DFT results

WSe₃ (tungsten triselenide) [P4/ncc], under biaxial strain of -1% in the (001) plane; HSE06@PBE; calculated E_gap 0.79 eV
cryolite-type sodium hexafluoroyttrate; PBE; calculated E_gap 6.45 eV
half-Heusler ThPtSn; HSE06; calculated E_gap 1.10 eV
tetragonal BaNi₂As₂, [001] axis strained uniaxially by -1%; PBE; calculated E_gap 0.00 eV; vs experiment: unstrained BaNi2As2 (I4/mmm): band gap = 0 eV (metallic, no gap)